Simulation summary

[MACE-MPA-0 (machine-learned potential)] trigonal MgCdZnO₃ (P3m1), neutral lithium in an interstitial position, 24-atom supercell, referenced to the pure elements: formation energy = 1.2 eV
[HSE06@PBE] ZB GaAs, (110) face, film 8.0 angstroms in thickness: computed smallest direct gap = 1.958 eV [experiment: bulk GaAs (F-43m): band gap 1.43 eV (bulk)]
[HSE06@PBE] tetragonal Ga₄AlAs₅ (I4̄): computed widest gap near the Fermi level = 1.441 eV, computed gap between filled and empty levels = 1.441 eV [experiment: Al0.2Ga0.8As (alloy, F-43m): band gap 1.7 eV (film, host layers of quantum well solar cell)]
[r2SCAN+rVV10] hexagonal TaGe₂ (P6₂22), (0001) face, film 11.2 angstroms in thickness (remark: doubtful: it includes the strain energy of another functional's geometry): surface energy = 2.1 J/m2
[r²SCAN] AuCu3, (111) film, about 11 Å thick: work function = 4.9 eV
[GGA-PBE] Mo, (001) film, about 8 Å thick, with W for the outermost Mo: mean distance to the nearest neighbour = 2.663 Å, height between the outermost atoms = 6.042 Å, distance from a replaced site to the nearest atom of the rest of the film = 2.641 Å
[r2SCAN+rVV10] monoclinic SiGe₃S₈ (C2), neutral vacant sulfur site (site 3 of 4), 24-atom supercell, referenced to the pure elements (remark: doubtful: it includes the strain energy of another functional's geometry): formation energy = 2.2 eV
[GGA-PBEsol] cubic Co₃Au (Pm3̄m), (111) face, film 8.4 angstroms in thickness: largest spin moment on one atom = 1.790 μB
[GGA-PBE] hexagonal In₂GaAlO₆ (P6̄m2), neutral gallium on the indium site, 30-atom supercell, referenced to the pure elements: formation energy = -0.4 eV
[LAK] α-PbF₂, (010) face, film 5.8 angstroms in thickness (remark: doubtful: it includes the strain energy of another functional's geometry): surface energy = 0.5 J/m2
[r²SCAN] tetragonal CuInGeSe₄ (I4̄), neutral vacant indium site, 35-atom host supercell: net spin moment of the cell = 2.999 μB, largest spin moment on one atom = 0.233 μB
[GGA-PBE] orthorhombic CsRbSnBrCl₅ (Imm2): electron effective mass = 0.58 m_e
[GGA-PBE] orthorhombic PtSi: volume = 15 Å³/atom [experiment: volume 14.79 Å³/atom (diffraction)]
[GGA-PBE] trigonal Al₄PAs₂Sb (P3m1): lowest optical phonon at the zone centre (negative if imaginary) = 47.51 cm⁻¹
[PW91] CuPt-ordered InGaAs2 (R3m), (11-20) surface, 6.2 Å film (remark: doubtful: it includes the strain energy of another functional's geometry): surface energy = 0.5 J/m2
[GGA-PBE] theta-Al₂O₃, (100) face, film 11.6 angstroms in thickness: surface energy = 0.6 J/m2 [experiment: Al2O3 (phase not stated): mean surface energy 0.905 J/m² (polycrystal)]
[GGA-PBE] orthorhombic ScTiN₂ (Pmmn), (010) face, film 8.8 angstroms in thickness: work function = 2.6 eV
[DFT-LDA] Mo2S3Se (Cm), sheet, 2 layers (remark: doubtful): ionization potential = 5.8 eV
[PET-MAD-S 1.6 (machine-learned potential)] cubic Au (Fm3̄m): volume = 18 Å³/atom [experiment: volume 16.96 Å³/atom (diffraction)]
[r²SCAN] monoclinic Mg₂CdHgTe₄ (Pm), neutral vacant magnesium site (site 2 of 2), 32-atom host supercell (remark: doubtful: the moment doesn't fit the electron count, so bands are partly filled on this k-mesh): net spin moment of the cell = 1.245 μB, largest spin moment on one atom = 0.120 μB
[WC] WSi3C4 (P3m1), (11-20) surface, 7.8 Å film (remark: doubtful: it includes the strain energy of another functional's geometry): surface energy = 2.5 J/m2
[PBE+rVV10L] W3Mo2 (C2/m), (110) surface, 8.4 Å film: computed band gap = 0.0 eV
[GGA-PBE] SnGeO4 (P21/c): mean distance from Sn to its 6 nearest neighbours = 2.076 Å
[GGA-PBEsol] monoclinic Ge₃Si₃N₈ (C2), neutral vacant germanium site (site 2 of 2), 28-atom host supercell: mean outward shift of the defect site's first shell of neighbours = 0.000 Å, largest shift of a host atom = 0.093 Å